DFT results

GGA-PBEsol predicts that CaCu5-type LaCo5 has a density of states within about 0.2 eV of the Fermi level of 1.590 states/eV per atom, a spin polarisation near the Fermi level of -79.38 % and a largest spin moment on one atom of 1.439 μB. Experimentally, LaCo5 (P6/mmm) has an ordered moment of 1.76 μB (for Co, 293 K, time-of-flight neutron powder diffraction).
revPBE predicts that VSiC2 in P6_3mc, #186 has a density of states within about 0.2 eV of the Fermi level of 0.534 states/eV per atom.
vdW-DF gives BaNiSnTe4 in I-4, #82 ((001)-plane biaxial strain: -0.75%) a density of states within about 0.2 eV of the Fermi level of 0.455 states/eV per atom.
GGA-PBE gives Pt6TiSi2 in P-6 (-1% biaxial strain in the (0001) plane) a density of states within about 0.2 eV of the Fermi level of 0.220 states/eV per atom, an energy relative to the unstrained cell of 1.439 meV/atom and a mean in-plane stress, positive in tension of -1.683 GPa.
optB86b-vdW predicts that ThAu2Ge2 in P4/nmm (remark: doubtful) has a density of states within about 0.2 eV of the Fermi level of 0.340 states/eV per atom.
revPBE predicts that W2CSi in R-3m has a density of states within about 0.2 eV of the Fermi level of 0.661 states/eV per atom and a mean Fermi velocity of 4.867 10⁵ m/s.
GGA-PBEsol gives AgAl3 in I4/mmm, #139 a density of states within about 0.2 eV of the Fermi level of 0.329 states/eV per atom, a mean Fermi velocity of 13.33 10⁵ m/s, a Drude plasma energy (mean over directions) of 10.14 eV, a Drude plasma energy (in the basal plane) of 10.28 eV, a Drude plasma energy (along c) of 9.857 eV and a resistivity times mean free path, ρλ (mean over directions) of 6.740 10⁻¹⁶ Ω m².
revPBE predicts that NiSb2 in Pnnm, #58 has a density of states within about 0.2 eV of the Fermi level of 0.409 states/eV per atom.